At the r²SCAN+U+rVV10 level, chromium(III) oxychloride (space group Pmmn) shows an average volume per atom of 15.8 Å3/atom.
According to r²SCAN+U, Lu$_{2}$Mo$_{2}$O$_{7}$ (space group I4$_{1}$/a) has an average volume per atom of 12.1 Å3/atom.
At the HSE06+D3 level, BrLi$_{2}$NbSe$_{2}$ (space group R$\bar{3}$m) shows an average volume per atom of 17.0 Å3/atom.
According to r²SCAN+U, FeO$_{4}$Si (space group I$\bar{4}$) has an average volume per atom of 14.4 Å3/atom.
At the r²SCAN level, Co9S8 (space group Fm-3m) shows an average volume per atom of 13.5 Å3/atom. In experiments on Co9S8 (Fm-3m), the volume is 14.39 Å³/atom (diffraction).
According to r²SCAN+U, vanadium monoxide (space group P4$_{2}$/mmc) has an average volume per atom of 12.1 Å3/atom. Measurements on VO (Fm-3m) find a volume of 8.57 Å³/atom (diffraction).
According to r²SCAN, Na$_{3}$O$_{5}$V$_{2}$ (space group P$\bar{1}$) has an average volume per atom of 10.7 Å3/atom.
According to PBEsol, Tb<sub>2</sub>Mg<sub>7</sub>Ru (space group P4/mmm) has an average volume per atom of 22.9 Å3/atom.
According to r²SCAN, Be$_{2}$C$_{2}$Ta (space group P$\bar{3}$m1) has an average volume per atom of 8.6 Å3/atom.
According to r²SCAN, Li5Ni2H13 (space group Cm) has an average volume per atom of 7.8 Å3/atom.
At the r²SCAN level, Cu2WO4 (space group Fmm2) shows an average volume per atom of 13.2 Å3/atom. Measurements on Cu2WO4 (P1) find a volume of 12.58 Å³/atom (diffraction).
According to r²SCAN, Cl$_{6}$Li$_{3}$Ti (space group C2/m) has an average volume per atom of 20.3 Å3/atom.
According to r²SCAN, H$_{5}$MgNi$_{2}$ (space group Cmmm) has an average volume per atom of 7.0 Å3/atom.
According to r²SCAN, CoF$_{6}$Gd (space group R$\bar{3}$) has an average volume per atom of 13.7 Å3/atom.
According to r²SCAN, AuNaSn (space group Pnma) has an average volume per atom of 23.2 Å3/atom. When it is measured, the volume is 22.83 Å³/atom (diffraction).
According to r²SCAN, As$_{2}$BeSr (space group Imm2) has an average volume per atom of 21.1 Å3/atom.